Calculated properties

Formula & Symmetry & System & Theory & Remark & Result & observed \\
\hline
AgRb$_{2}$SbO$_{4}$ & P2$_{1}$/m, #11 & - & GGA-PBEsol & - & density 4.674 g/cm³; mean distance to the nearest neighbour 2.152 Å; lattice constant a 6.331 Å; lattice constant b 6.059 Å; lattice constant c 8.621 Å; β of the conventional cell 93.48 ° & - \\
Ba$_{2}$MnFeO$_{6}$ (barium manganese iron oxide) & P4/mmm, #123 & - & GGA-PBEsol & - & lattice constant a 3.887 Å; lattice constant c 7.773 Å; density 6.808 g/cm³; mean distance to the nearest neighbour 2.100 Å; shortest distance from Ba to its first shell of neighbours 2.747 Å; longest distance from Ba to its first shell of neighbours 2.750 Å & - \\
SrCaO$_{2}$ (strontium calcium oxide) & R$\bar{3}$m, #166 & - & MACE-MPA-0 (machine-learned potential) & - & volume 15.8 Å³ per atom & - \\
TaNb$_{2}$N$_{3}$ (tantalum niobium nitride) & Cmmm, #65 & - & GGA-PBEsol & - & lattice constant a 4.376 Å; lattice constant b 13.14 Å; lattice constant c 4.375 Å; density 10.79 g/cm³; mean distance to the nearest neighbour 2.173 Å & - \\
cubic neodymium aluminate & - & - & GGA-PBE & - & volume 10.6 Å³ per atom & NdAlO3 (R-3c): volume 10.69 Å³/atom (diffraction) \\
In6P2As3Sb & Cm & - & PET-OMAD-S (machine-learned potential) & - & volume 28.2 Å³ per atom & - \\
Cd5HgSe6 & P-3m1 & at 2 GPa & GGA-PBEsol & - & volume 21.8 Å³ per atom & - \\
TlCsP$_{2}$S$_{6}$ & Imm2, #44 & ε$_{biax}$ = -1.2% in the (100) plane & GGA-PBE & - & calculated band gap 1.69 eV & - \\
Nb2S5 & Pmm2 & - & GGA-PBEsol & - & density of states within about 0.4 eV of the Fermi level 0.380 states/eV per atom & - \\
Hf$_{3}$MoN$_{2}$ (hafnium molybdenum nitride) & Amm2, #38 & - & PET-OMat-S (machine-learned potential) & without LO-TO splitting & top optical phonon 595 cm⁻¹ & - \\
Fe$_{3}$LiO$_{2}$F$_{6}$ & P2$_{1}$/c, #14 & - & PBE+U & - & lattice constant a 5.558 Å; lattice constant b 4.696 Å; lattice constant c 10.32 Å; β of the conventional cell 96.00 ° & - \\
InGa$_{3}$O$_{6}$ (indium gallium oxide) & Cm, #8 & uniaxial strain ∥ [100]: -1% & GGA-PBEsol & - & calculated smallest direct gap 1.630 eV & In0.5Ga1.5O3 (alloy, monoclinic beta-Ga2O3 type (dominant), C2/m): band gap 4.55 eV (film) \\